PBEsol predicts that beta-HgS [F-43m] (on the lattice of CdS) has a mean NN distance of 2.523 Å and an avg. NN distance at the Hg site (4 neighbors) of 2.523 Å. PBEsol gives K4PCl [P-6m2, hexagonal] a cell volume per atom of 30.2 Å³ per atom. PBEsol gives LuInTa2O8 [P2] (+3% biaxial strain in the (001) plane) a strain-induced change in total energy of 16.92 meV/atom and a mean in-plane stress (negative in compression) of 7.422 GPa. HSE06@PBE predicts that berlinite aluminum orthophosphate [P3221, trigonal] has a calculated band gap Eg of 7.46 eV. In the lab, AlPO4 (phase not stated) shows an optical gap of 8.1 eV. r2SCAN predicts that PbGeO2 [P4/nmm, tetragonal] (remark: doubtful: it includes the strain energy of another functional's geometry) has an E_form of -1.08 eV atom⁻¹. revPBE gives baddeleyite titania (-0.5% biaxial strain in the (010) plane) (remark: doubtful) a hole effective mass (harmonic mean over directions) of 1.637 m_e. In experiments on unstrained TiO2 (anatase, I41/amd), the hole mass is 0.8 m_e (298 K). PBEsol gives Cu2CdSnO4 [P-3m1, trigonal] (-2% uniaxial strain along [1-100]) a degree of spin polarisation around EF of -34.31 %, a maximum site-projected spin moment of 0.175 Bohr magnetons and a uniaxial tensile stress (negative in compression) of -1.738 GPa. PBE gives In2Si2O7 [C2/m] (at 5 GPa) a unit-cell parameter a of 6.659 Å, a lattice constant b of 8.635 Å, a unit-cell parameter c of 4.715 Å, a calculated density of 4.991 g/cc, a mean NN distance of 1.721 Å and an avg. NN distance at the Si site (4 neighbors) of 1.634 Å. In the lab, In2Si2O7 (C2/m) shows a = 6.626, b = 8.604, c = 4.707 Å (single crystal, 300 K, single-crystal X-ray diffraction, on the paper's own axes). In the lab, In2Si2O7 (C2/m) at ambient pressure shows a density of 5112 kg/m³, or 5.112 g/cm³. MACE-MPA-0 (machine-learned potential) gives AuMn2TiO4 [Pmmm, orthorhombic] a cell volume per atom of 12.2 Å³ per atom. r2SCAN gives PbBi2HfO6 [R32, rhombohedral] (at 6 GPa) a hole effective mass (harmonic mean over directions) of 0.680 m_e. LDA predicts that InGa3P4 [P3m1, trigonal] has a calculated band gap Eg of 0.58 eV. PBE gives TaNbS8 [P422] an E_form of -0.54 eV atom⁻¹. Stillinger-Weber (force field) gives Cd4HgZnS6 [Cm, monoclinic] (remark: without LO-TO splitting) a top zone-centre optical mode of 421 cm^-1. GFN1-xTB (tight binding) gives Cu4Cl3Br [P3m1] a C13 of 46.11 GPa, a C33 of 84.47 GPa, a C44 of 10.10 GPa, a Poisson's ratio (Voigt–Reuss–Hill average) of 0.401, a longitudinal wave velocity of the polycrystalline aggregate of 4.175 km/s and a polycrystalline transverse sound velocity of 1.701 km/s. PBE gives GaAl2BP4 [Pm, monoclinic] a cell volume per atom of 18.4 Å³ per atom. MACE-MPA-0 (machine-learned potential) gives Sr2CdOsO6 [Fm-3m, cubic] a cell volume per atom of 14.4 Å³ per atom.